Computed values

With DFT (PBEsol), we obtain for CaBiS2Cl (C2/m) a low-frequency dielectric constant of 19.9.
Calculations on orthorhombic bismuth metasilicate (Cmc2<sub>1</sub>, orthorhombic) (ε<sub>biax</sub> = -0.5% in the (100) plane) with DFT (PBEsol) yield a low-frequency dielectric constant of 31.1. Experimentally, unstrained Bi2SiO5 (orthorhombic, Cmc21) has a static permittivity of 30.
With r2SCAN meta-GGA, we obtain for Rb2AuCuSe2 (C2/m) a low-frequency dielectric constant of 7.3.
With DFT (PBEsol), we obtain for ordered Cs<sub>0.5</sub>Rb<sub>2.5</sub>Au<sub>2</sub>I (C2, monoclinic) a low-frequency dielectric constant of 6.4.
Calculations on yttrium sesquioxide (Y<sub>2</sub>O<sub>3</sub>) (Pbcn, orthorhombic) with DFT (PBEsol) yield a low-frequency dielectric constant of 19.3. Experimentally, Y2O3 (Ia-3) has a static permittivity of 15 (approximate value).
With DFT (PBEsol), we obtain for Mg2C3 (Pnnm) (-1.2% biaxial strain in the (001) plane) a low-frequency dielectric constant of 10.4.
With r2SCAN+D4, we obtain for zinc blende burnt lime a low-frequency dielectric constant of 6.7. Experiment gives CaO (Fm-3m) a static permittivity of 11.8 (283 K, dielectric measurement at 2 MHz).
Calculations on ordered Cs<sub>0.5</sub>Rb<sub>0.5</sub>K<sub>0.25</sub>Na<sub>0.75</sub>S (Fmm2, orthorhombic) with r2SCAN meta-GGA yield a low-frequency dielectric constant of 8.9.
With r2SCAN+D3(BJ), we obtain for MgGa<sub>2</sub>SiN<sub>4</sub> (I-42m, tetragonal) (at 6 GPa) a low-frequency dielectric constant of 8.6.
Calculations on cubic cadmium peroxide (ε<sub>biax</sub> = -2.4% in the (110) plane) with DFT (PBEsol) yield a low-frequency dielectric constant of 10.0.
Calculations on K<sub>2</sub>NaH<sub>2</sub>F (Cm, monoclinic) with DFT (PBEsol) yield a low-frequency dielectric constant of 21.3.
With DFT (PBEsol), we obtain for ordered Cd<sub>0.8</sub>Mg<sub>0.2</sub>Se (I-4m2, tetragonal) (remark: doubtful) a low-frequency dielectric constant of 10.3.
With DFT (PBEsol), we obtain for Cs<sub>2</sub>PdF<sub>6</sub> (P-3m1, trigonal) (at 10 GPa) a low-frequency dielectric constant of 5.1.
With r2SCAN meta-GGA, we obtain for MgLaLuSiO<sub>6</sub> (R3, rhombohedral) a low-frequency dielectric constant of 19.8.
With DFT (PBEsol), we obtain for Li2HgI4 (P-42m) a low-frequency dielectric constant of 7.3.
With DFT (PBEsol), we obtain for ordered RbIBr<sub>0.5</sub>Cl<sub>0.5</sub> (P-1, triclinic) (2/2 superlattice) a low-frequency dielectric constant of 8.3.